DFT results

HfZrCu (I4mm, no. 107) | r2SCAN | magnetic moment: 0.00 μB per atom
scheelite-type lutetium orthovanadate (I41/a, no. 88), (123) surface | r2SCAN | surface energy σ: 1.10 J/m2
KSn3OsF3 (Pm-3m) | r²SCAN+rVV10 | volumetric mass density: 7.51 g/cm^3 | cohesive energy: 4.39 eV per atom
Lu2Sc4SiS5 (Cmcm) | r2SCAN | G: 66 GPa | modulus of elasticity in tension: 161 GPa
Cd11Ge2Te11 (Pmm2, no. 25) | r²SCAN+rVV10 with independent particles and HSE06's gap, where absorption reaches 1 per μm | threshold energy hν for an absorption coefficient of 1 per micron: 1.10 eV
LiSc(OCN)2(OH)2 (Cm, no. 8) | HSE06 (remark: without LO-TO splitting) | highest phonon wavenumber at q = 0 (without LO–TO splitting): 3823 cm^-1
Ni5O7 (C2/m) | r²SCAN+U | magnetic moment: 0.00 μB per atom
Hg2W3MoSe6S2 (P-3m1, no. 164), temperature: 600, bands: hse06, carriers: electrons, doping: 19 | AMSET without the carriers' screening of phonons (r²SCAN's bands fitted to HSE06's, with spin-orbit coupling) | thermoelectric power from AMSET for 10¹⁹ electrons/cm³ at 600 K: -488 μV/K
Y4CoSc3W4O24 (P1, no. 1) | r²SCAN+rVV10 | V/N: 11.7 Å³/atom
zincblende boron phosphide, (331) surface | r2SCAN (remark: may be polar) | surface energy σ: 2.42 J/m2
Mg4Zr7N11 (C2/m, no. 12) | r²SCAN+rVV10 | V/N: 11.5 Å³/atom
Na3Au5S4 (Ccc2), temperature: 300 | Boltzmann equation in PET-MAD, on a structure that the potential relaxed and DFT didn't | MLIP-BTE fraction of phonon thermal conductivity arising from intermode tunneling at 300 K: 31.00 % | fraction of the scattering of heat-carrying phonons arising from four-phonon (4ph) processes at 300 K in a Boltzmann transport calculation with a machine learning interatomic potential (MLIP): 17.0 % | phonon mean free path at which the normalized cumulative κL reaches 0.5 (BTE with an MLFF, T = 300 K): 13.3 nm | lattice thermal conductivity along the a axis at 300 K from the Boltzmann transport equation with a machine learning interatomic potential: 0.65 W/mK | κ_lat along the b axis at 300 K from the phonon Boltzmann equation with a machine-learned potential: 0.68 W/mK | c-axis lattice thermal conductivity at 300 K from the Boltzmann transport equation with a machine-learned potential: 0.39 W/mK
Ca5Sm2Rh (C2/m, no. 12) | PBEsol | K0: 23 GPa
SiTe (silicon monotelluride) (Cmc21, no. 36) | r²SCAN+rVV10 | κL along the highest-κ direction at 300 K (r2SCAN, BTE): 13.89 W/mK
HfGeO4 (I41/a) | r²SCAN+rVV10 | K0: 244 GPa; vs experiment: bulk modulus 242 GPa (high-pressure angle-dispersive powder X-ray diffraction)
ScTiN2 (P63/mmc, no. 194) | r2SCAN | G: 159 GPa | modulus of elasticity in tension: 392 GPa
CdZn3Se4 (P63mc, no. 186), carriers: electrons | PBEsol, with HSE06's band energies | relative contribution of acoustic phonons to the resistivity for conduction electrons, to the nearest 5 per cent: 0.00 % | electron density-of-states effective mass (HSE06): 0.13 m_0
Cs4CdGa12Sb6P4 (R-3, no. 148) | Boltzmann equation in r²SCAN | proportion of κL due to wave-like phonon tunnelling at 300 K (Boltzmann equation, r2SCAN): 11.39 % | ratio of maximum to minimum directional lattice thermal conductivity at 300 K from the Boltzmann transport equation with the r2SCAN functional: 1.00 | smallest principal value of the lattice thermal conductivity tensor at 300 K from the Boltzmann transport equation with r²SCAN: 1.45 W/mK | average phonon broadening relative to mode frequency at 300 K from the BTE with the r2SCAN functional: 1.06 % | lattice thermal conductivity (κxx + κyy + κzz)/3 at 300 K (r2SCAN, BTE): 1.45 W/mK
AgCu2TaTe4 (P-42m, no. 111) | r2SCAN | G: 17 GPa | modulus of elasticity in tension: 43 GPa
RbScO2 (P63/mmc) | r²SCAN+rVV10 | G: 65 GPa | modulus of elasticity in tension: 164 GPa
Rb2Se5 (P212121, no. 19) | r²SCAN+rVV10 | V/N: 31.3 Å³/atom; vs experiment: volume 32.22 Å³/atom (diffraction)
CaTiTa3V2Co2Ru4Sb7 (R3m) | r2SCAN | energy above the convex hull of competing phases: 32 meV atom⁻¹
Sc2Au5Al (P4/mmm, no. 123) | r2SCAN | formation energy per atom: -0.62 eV per atom
FeBe4 (I4/m, no. 87) | r2SCAN | K0: 145 GPa
LiNi7O8 (P-1) | r2SCAN | computed energy band gap: 0.00 eV
Nb2Mo2SiC3 (P63/mmc, no. 194) | r2SCAN | V/N: 12.1 Å³/atom
Pd2B (P42/mnm) | r²SCAN, from the Fermi surface | average plasma frequency: 5.83 eV
SrW2O6 (C2/m, no. 12) | r²SCAN+U | K0: 98 GPa
delafossite CuScO2 (R-3m) | r²SCAN, at 300 K with vibrations | V(300 K) from r2SCAN with phonon contributions: 12.80 Å³/atom; vs experiment: volume 12.75 Å³/atom (diffraction)
NbNS (P213, no. 198) | r²SCAN+rVV10 | volumetric mass density: 5.41 g/cm^3 | cohesive energy: 5.98 eV per atom
Ti4WN5 (I4/m) | r2SCAN | formation energy per atom: -1.57 eV per atom
GaSiSb (P41212, no. 92), (111) surface | r2SCAN (remark: may be polar) | surface energy σ: 0.80 J/m2